DFT results

At the r2SCAN level, TlTiSbO6 (P312, trigonal) shows a density of 7.07 g/cm³, an energy above competing phases of 31 meV/atom and a cohesive energy of 4.84 eV/atom. At the r²SCAN+rVV10 level, the (11-20) surface of SbTe2 (P-3m1, trigonal) (remark: perhaps lowered by a distortion) shows a surface energy of 0.3 J/m². According to r2SCAN, W13Mo3 (Amm2) has a mean energy of a set of vacancies of 3.47 eV. At the r²SCAN+rVV10 level, CaRhTeO6 (P312, trigonal) shows a volume of 13 Å³ per atom. According to r2SCAN, Ca2Al3Ge (R-3m, rhombohedral) has a volume of 21 Å³ per atom. At the RPA on RPBE's orbitals, for r²SCAN's lowest face level, BaZnBe2O4 (P-62c, hexagonal) shows a surface energy by the RPA of 0.85 J/m². At the HSEsol level, spinel zinc indate shows a calculated least direct gap of 3.01 eV, a density of 6.88 g/cm³ and an energy above competing phases of 32 meV/atom. According to r2SCAN, Ca15ZnAl24O52 (R3m, rhombohedral) has a volume of 15 Å³ per atom. At the r2SCAN level, the (101) surface of Tb2Ir2Sn (C2/c) shows a surface energy of 1.2 J/m². At the r2SCAN level, the (010) surface of NaAg7Ga8Se8S8 (P1, triclinic) shows a surface energy of 0.4 J/m². According to r2SCAN, MnIr2 (I4/mmm, tetragonal) has a net moment of 0.0 μB per atom. At the r2SCAN level, CaLu2Co9 (R-3m, rhombohedral) shows an energy of the cheapest swap of two unlike atoms of 0.18 eV. As measured, Sc2O3 (Ia-3) has a density of 3.864 g/cm³ (powder, given as specific gravity) and a cohesive energy of 7.03 eV per atom (with the zero-point motion left in, extrapolated to 0 K, from enthalpies of formation and atomisation). At the r2SCAN level, Gd2S3-type scandia (Pnma, orthorhombic) (spin polarisation off) shows a density of 4.43 g/cm³ and a cohesive energy of 7.01 eV/atom. At the HSE06 level, SbAsSe3 (Pnma, orthorhombic) shows a calculated band gap of 0.9 eV. Experimentally, CuGaTe2 (I-42d) has a band gap of 1.23 eV (chalcopyrite). At the HSEsol level, chalcopyrite CuGaTe2 (I-42d) shows a calculated band gap of 1.4 eV. At the r2SCAN level, LaNi2P2 (I4/mmm, tetragonal) shows an energy of formation of -1.1 eV per atom. At the r2SCAN level, CeFeCo (Imma, orthorhombic) shows a net moment of 0.7 μB per atom. Experiment gives NbBO4 (I41/amd) a density of 5.27 g/cm³ (zircon type, X-ray density). According to PBEsol, zircon-type NbBO4 has a density of 5.25 g/cm³ and an energy above competing phases of -71 meV/atom. According to r²SCAN+rVV10, a neutral missing Br atom (VBr) in Rb2K2OBr2 (I4/mmm, tetragonal) has a change of the net moment by a vacancy of 1 μB. According to r2SCAN, In31TiO32 (I4mm, tetragonal) has a shear modulus of 26 GPa and a Young's modulus of 70 GPa. At the r²SCAN, against HSE06's band edges level, interstitial Br in Sn3GeO8 (Immm) shows a defect's donor level, below the conduction-band bottom of 0.67 eV and a defect's deepest level, from the nearer band edge of 1.43 eV. At the r²SCAN+rVV10 level, BiAlSe3 (Cmc21) shows a calculated least direct gap of 2.24 eV. At the r2SCAN level, tantalum arsenide (TaAs) (I41md, tetragonal) shows a density of 12.26 g/cm³, an energy above competing phases of -53 meV/atom, a cohesive energy of 6.01 eV/atom and a states at Fermi level of 0.04 per eV per atom. At the r2SCAN level, Y5Fe2Te2 (Cmcm, orthorhombic) shows a density of 5.82 g/cm³, an energy above competing phases of 17 meV/atom, a cohesive energy of 4.53 eV/atom and a states at Fermi level of 0.41 per eV per atom.